| compound | symmetry | system | method | result | observed |
|---|---|---|---|---|---|
| tetragonal Al<sub>2</sub>BInN<sub>4</sub> | P-42m, tetragonal | - | PET-OMAD-S+D3(BJ) (machine-learned potential) | direction-averaged lattice contribution to the thermal conductivity at 300 K 53.46 W/m-K; κ<sub>ph</sub>(300 K) perpendicular to the c axis 55.98 W/m-K; c-axis lattice thermal conductivity at 300 K 48.41 W/m-K; lattice thermal conductivity (κ<sub>xx</sub> + κ<sub>yy</sub> + κ<sub>zz</sub>)/3 at 300 K with one isotope per element 53.98 W/m-K | - |
| chalcostibite copper antimony disulfide | - | (001) in-plane biaxial strain of -1% | PET-MAD-S 1.6 (machine-learned potential) | direction-averaged lattice contribution to the thermal conductivity at 300 K 2.640 W/m-K; lattice thermal conductivity (κ<sub>xx</sub> + κ<sub>yy</sub> + κ<sub>zz</sub>)/3 at 300 K with one isotope per element 2.648 W/m-K | unstrained CuSbS2 (Pnma): thermal conductivity = 1.5 W/(m K) (300 K) |
| tetragonal AsB<sub>2</sub>Sb | P-4m2, tetragonal | - | PET-MAD-S 1.6 (machine-learned potential) | direction-averaged lattice contribution to the thermal conductivity at 300 K 250.7 W/m-K; κ<sub>ph</sub>(300 K) perpendicular to the c axis 291.0 W/m-K; c-axis lattice thermal conductivity at 300 K 170.2 W/m-K; lattice thermal conductivity (κ<sub>xx</sub> + κ<sub>yy</sub> + κ<sub>zz</sub>)/3 at 300 K with one isotope per element 322.3 W/m-K | - |
| normal spinel magnesium orthostannate | Fd-3m, cubic | - | PBEsol | direction-averaged lattice contribution to the thermal conductivity at 300 K 25.78 W/m-K; lattice thermal conductivity (κ<sub>xx</sub> + κ<sub>yy</sub> + κ<sub>zz</sub>)/3 at 300 K with one isotope per element 26.93 W/m-K | - |
| NaMgP | R-3m | - | r2SCAN | direction-averaged lattice contribution to the thermal conductivity at 300 K 6.678 W/m-K; κ<sub>ph</sub>(300 K) perpendicular to the c axis 7.623 W/m-K; c-axis lattice thermal conductivity at 300 K 4.788 W/m-K; lattice thermal conductivity (κ<sub>xx</sub> + κ<sub>yy</sub> + κ<sub>zz</sub>)/3 at 300 K with one isotope per element 6.738 W/m-K | - |
| tetragonal K<sub>2</sub>Mg<sub>2</sub>PSb | P4mm, tetragonal | 1:1 superlattice | r2SCAN | direction-averaged lattice contribution to the thermal conductivity at 300 K 2.845 W/m-K; κ<sub>ph</sub>(300 K) perpendicular to the c axis 3.581 W/m-K; c-axis lattice thermal conductivity at 300 K 1.375 W/m-K; lattice thermal conductivity (κ<sub>xx</sub> + κ<sub>yy</sub> + κ<sub>zz</sub>)/3 at 300 K with one isotope per element 2.882 W/m-K | - |
| cubic ordered CdTe<sub>0.25</sub>Se<sub>0.75</sub> | P-43m, cubic | - | PBEsol | direction-averaged lattice contribution to the thermal conductivity at 300 K 5.206 W/m-K; lattice thermal conductivity (κ<sub>xx</sub> + κ<sub>yy</sub> + κ<sub>zz</sub>)/3 at 300 K with one isotope per element 5.287 W/m-K | - |
| trigonal Al<sub>2</sub>GaP<sub>3</sub> | P3m1, trigonal | 1 GPa | PET-MAD-S 1.6 (machine-learned potential) | direction-averaged lattice contribution to the thermal conductivity at 300 K 53.02 W/m-K; κ<sub>ph</sub>(300 K) perpendicular to the c axis 60.10 W/m-K; c-axis lattice thermal conductivity at 300 K 38.85 W/m-K; lattice thermal conductivity (κ<sub>xx</sub> + κ<sub>yy</sub> + κ<sub>zz</sub>)/3 at 300 K with one isotope per element 54.34 W/m-K | - |